Calculated properties

ordered CuGa0.5Al1.5 (P-4m2), neutral aluminum vacancy (site 3 of 3), relative to the pure elements, supercell of 48 atoms by PBEsol (remark: doubtful) -> E_form 2.09 eV
MnNiGe (001) (Pnma), 3.5 Å thin film by PBEsol+DMFT -> largest persistent d-electron local moment in the paramagnet 3.728 μB, highest instantaneous on-site magnetic moment of the d electrons 3.839 μB
CDW phase of 1T-titanium(IV) selenide, sheet, 1-layer-thick film by HSE06+D3(BJ) -> computed direct band gap 0.364 eV; vs observed: TiSe2 (P-3c1): band gap 0.11 eV (film, 2 layers, 10 K, ARPES)
TaCoNiAl (110) (F-43m), 8.3 Å thin film by HISS -> vacuum work function 4.51 eV
La6RhZn2 (P-62m), neutral zinc self-interstitial, 27-site supercell by PBEsol -> average DOS within approximately ±0.4 eV of the Fermi level 1.114 states/eV per atom
W2TiVO8 (Imm2) by PBEsol -> V/N 10.6 Å³ per atom
Cs4RhO4 (010) (C2/m), 13.2 Å thin film by HSE06 -> net magnetization 0.33 μB per atom
Nb3WSe8 (Cm), sheet, 1-layer-thick film by HISS -> average DOS within approximately ±0.2 eV of the Fermi level 0.332 states/eV per atom
LaYAu2Ge2 (Imm2) by PBEsol -> heat of formation -0.87 eV per atom
EuRh2Ge2 (100) (I4/mmm), 4.1 Å thin film by r²SCAN -> surface formation energy 1.49 J/m2
LaIr2GaGe (100) (P4/nmm), 10.5 Å thin film by HSE06 (remark: doubtful: it includes the strain energy of another functional's geometry) -> surface formation energy 1.44 J/m2
Pt2Al3 (P-3m1), aluminum-site niobium (6-fold site), substituted fraction x = 1/18 by AM05 -> average DOS within approximately ±0.4 eV of the Fermi level 0.277 states/eV per atom
CaLa2Pt2 (100) (P4/mbm), 11.9 Å thin film by r²SCAN -> surface formation energy 0.99 J/m2
Ba3Au2Ge4, (001) film, about 9 Å thick (on the ordered crystal's own axes) by TM -> vacuum work function 3.26 eV
MgNi3 (P-4m2), neutral magnesium on the nickel site (16-fold site), 24-site supercell by PBEsol -> average DOS within approximately ±0.4 eV of the Fermi level 0.956 states/eV per atom
Rb3OI (P63/mmc) by HSE06 -> heat of formation -1.25 eV per atom
La4As2SbBi (P2/m), neutral La vacancy (next to 3 As, 1 Bi and 2 Sb), 32-atom cell by r²SCAN -> average outward movement of the atoms coordinating the defect site -0.360 Å, largest displacement magnitude among host-lattice atoms 2.421 Å
IrSb2 (010) (P21/c), 6.6 Å thin film by LDA -> IP 4.76 eV
CO2 (carbon dioxide) (C2) by r²SCAN -> V/N 9.2 Å³ per atom; vs observed: CO2 (Pa-3): volume 14.82 Å³/atom (150 K, diffraction)
EuC2 (europium dicarbide) (I4/mmm), (100) surface, 5.7 Å thin film by PBEsol -> net magnetization 2.25 μB per atom
Ti3PtSi4 (Pm), neutral titanium on the platinum site, 32-site supercell by r²SCAN -> average outward movement of the atoms coordinating the defect site 0.012 Å, largest displacement magnitude among host-lattice atoms 0.160 Å
Ga2BN3 (Imm2), neutral gallium on the boron site, relative to the pure elements, supercell of 30 atoms by r²SCAN -> E_form 0.89 eV
MgScGa (010) (Pnma), 8.7 Å thin film by PET-OMat-S (machine-learned potential) -> surface formation energy 1.16 J/m2
YRuAl11 (P-1), neutral aluminum vacancy (next to 12 Al, 1 Ru and 1 Y), relative to the pure elements, supercell of 26 atoms by PET-OMAD-S (machine-learned potential) -> E_form 0.77 eV
BaSrHf2O6 (Pm) by HSE06 -> average nearest-neighbor distance around Ba (CN = 5) 2.619 Å, average nearest-neighbor distance around Sr (CN = 5) 2.552 Å
SrRuNiSi2 (I-4m2) by r²SCAN -> average DOS within approximately ±0.2 eV of the Fermi level 0.340 states/eV per atom
GaAlNP (P3m1), neutral Ga vacancy, 36-atom cell, from the pure elements by PBEsol -> E_form 2.86 eV
ordered Mg0.5Cd0.5S (100) (P-4m2), 10.2 Å thin film by HSE06 -> surface formation energy 0.51 J/m2
CaRhSn2, (001) film, about 15 Å thick by r²SCAN -> vacuum work function 4.09 eV
ordered Cd0.25Zn0.75Se0.5Te0.5 (11-20) (P3m1), 10.5 Å thin film by r²SCAN -> surface formation energy 0.18 J/m2
WPd3 (Pmmn) by EAM (force field) (remark: without LO-TO splitting) -> highest phonon wavenumber at q = 0 (without LO–TO splitting) 188 cm-1
In2AgAuAs4 (P-1) by r²SCAN -> average DOS within approximately ±0.4 eV of the Fermi level 0.255 states/eV per atom